First-principles data

ordered Hf₃Ta₀.₅Nb₀.₅Al₂ (C2/m) by PET-OMAD-S (machine-learned potential) => E_form -0.28 eV atom⁻¹
Ta₂TiW₃ (P-3m1) by PET-OMat-S (machine-learned potential) => bulk modulus 219 GPa
ordered SnCd₂Se₀.₅Te₂.₅ (P3m1) by PBEsol => E_form -0.31 eV atom⁻¹
Au₃F₂Se (Immm) by PBEsol => mean atomic volume 17.9 A^3/atom
MoRu3Co2 (P-6m2) by HISS (remark: doubtful; without LO-TO splitting) => highest optical phonon frequency at Γ 296 cm-1
ordered Sr₀.₅Ca₀.₅TiN₂ (P4mm) by LDA (remark: doubtful) => effective mass of electrons 0.19 m0
ordered Ge₀.₈₇₅Sn₀.₁₂₅ (Cm) by HSE06 => mean atomic volume 24.4 A^3/atom
AlAs₄GaInV (Pm), +1.6% uniaxial strain along [100] by r2SCAN+D3(BJ) => maximum local spin moment 1.915 μ_B, strain energy Es 1.629 meV/atom, uniaxial tensile stress (negative in compression) 1.370 GPa
GaAlAsSb (P3m1) by r²SCAN => mean atomic volume 25.8 A^3/atom
Ga₅Ti₂Zn (Cmmm) by HISS+SOC => calculated band gap Eg 0.00 eV
rock-salt BP by PBEsol => mean atomic volume 9.9 A^3/atom [lab value: BP (F-43m): volume 11.68 Å³/atom (diffraction)]
VInSbF6 (P3), +2% biaxial strain in the (0001) plane, other dimensions held by rVV10 => net magnetic moment μ 0.33 μ_B/atom